DFT results

formula & space group & method & remark & result & expt. \\
\hline
ThDyN2 & R-3m & r2SCAN & 4f moments left out & magnetization M 0.00 μ_B/atom & - \\
TiInS2 & R-3m & r2SCAN & - & mass density 4.41 g/cc; energy above the lowest-energy combination of other phases 19 meV/atom; cohesive energy of the solid 4.43 eV per atom; DOS(EF) 0.53 per eV per atom & - \\
disodium acetylide & I4_1/acd & r2SCAN & - & frequency of the highest optical mode at q = 0 neglecting LO–TO splitting 1905 cm^-1; frequency of the most intense Raman mode in the 120–400 cm⁻¹ range 236 cm^-1; absolute Raman efficiency of the dominant line in the 120–400 cm⁻¹ window 91.8 10⁻⁹ per cm and steradian; total Raman scattering efficiency in the 120–400 cm⁻¹ range (excluding LO modes) 250.6 10⁻⁹ per cm and steradian; fraction of the full spectrum's integrated Raman intensity due to the strongest line from 120 to 400 cm⁻¹ 23 % & highest zone-centre phonon = 1845 cm⁻¹ (powder, Raman) \\
lead tin tetrafluoride & P2/c & HSE06 & - & calculated Eg (direct) 4.47 eV; calculated band gap including spin-orbit coupling 4.17 eV & PbSnF4 (fluorite, Fm-3m): band gap = 3.5 eV (quenched to room temperature) \\
MoK3O3F3 & R3 & DD-r2SCANH with spin-orbit coupling & - & Eg^dir − Eg (DD-r2SCANH) 0.00 eV & - \\
caesium hexafluorotantalate & R-3 & r2SCAN+rVV10 & without LO-TO splitting & ω_max(Γ) 686 cm^-1 & - \\
Al2WNb5Zr4 & Amm2 & isotropic Eliashberg theory in PBEsol & - & isotropic Eliashberg Tc 14.6 K & - \\
RhPb2 & I4/mcm & r2SCAN & - & volume 22.2 A^3/atom & volume = 21.64 Å³/atom (diffraction) \\